DFT results

B1 lead selenide, +4.5% uniaxial strain along [001] by GGA-PBEsol => total energy per atom referenced to zero strain 19.95 meV atom⁻¹, σ (uniaxial, tension positive) 4.604 GPa
boron thiophosphate (I-4) by GGA-PBE => CBM effective mass 2.71 m₀
3R-copper aluminum oxide, +1% biaxial strain in the (0001) plane by GGA-PBE => cell volume per atom 10 Å³ per atom [expt.: unstrained CuAlO2 (R-3m): volume 10.04 Å³/atom (diffraction)]
rutile tin dioxide (P4₂/mnm), -2% biaxial strain in the (001) plane by PBEsol on HSE06 bands with spin–orbit coupling => direction-averaged μe at 300 K 309.9 cm²/(V s), directionally averaged electron mobility in the plane of the applied strain at T = 300 K 264.2 cm²/(V s), μe at 300 K (⊥ strained plane) 401.4 cm²/(V s) [expt.: SnO2 (P42/mnm): electron mobility 260 cm²/(V s) (single crystal, undoped)]
ZrSiC₂ (P3m1), -1.2% uniaxial strain along [11-20] by rSCAN => direction-averaged hole mass mh (harmonic mean) 0.358 m₀
B₂AsSb (P-4m2), +1.2% biaxial strain in the (001) plane by PET-MAD-S 1.6 (machine-learned potential) => cell volume per atom 16 Å³ per atom
Ni₂CaGe₂ (I4/mmm) by GGA-PBEsol (remark: without LO-TO splitting) => ω_max(Γ) 263 cm⁻¹
L12 InAg₃, -1% biaxial strain in the (001) plane by MACE-MPA-0 (machine-learned potential) (remark: without LO-TO splitting) => ω_max(Γ) 136 cm⁻¹
zinc-blende aluminum arsenide (F-43m), at 8 GPa by HSE06@PBE => calculated Eg (direct) 3.630 eV [expt.: AlAs (zinc blende, F-43m) at ambient pressure: smallest direct gap 3.03 eV (300 K)]
antifluorite beryllium carbide by GGA-PBE => ν_VRH 0.087, longitudinal acoustic velocity (polycrystalline average) 14.38 km/s, isotropic aggregate VS 9.669 km/s, θD^el 1662 K [expt.: Poisson's ratio 0.1 (ceramic, 298 K, hot pressed, 92% dense, 90-96% pure)]
ZnBeSeTe (R3m), -2% biaxial strain in the (0001) plane by HSE06@PBE => calculated band-gap energy 2.4 eV
zinc-blende cadmium sulfide by PBEsol on HSE06 bands with spin–orbit coupling => direction-averaged μe at 300 K 384.9 cm²/(V s), directionally averaged electron mobility in the plane of the applied strain at T = 300 K 384.9 cm²/(V s), μe at 300 K (⊥ strained plane) 384.9 cm²/(V s), orientation-averaged mobility of holes at 300 K 29.57 cm²/(V s), 300 K average hole mobility in the plane of the applied strain 29.57 cm²/(V s), component of the hole mobility tensor normal to the strained plane at 300 K 29.57 cm²/(V s) [expt.: electron mobility 20 cm²/(V s) (sphalerite); CdS (hexagonal, P63mc): hole mobility 50 cm²/(V s) (300 K, highest reported)]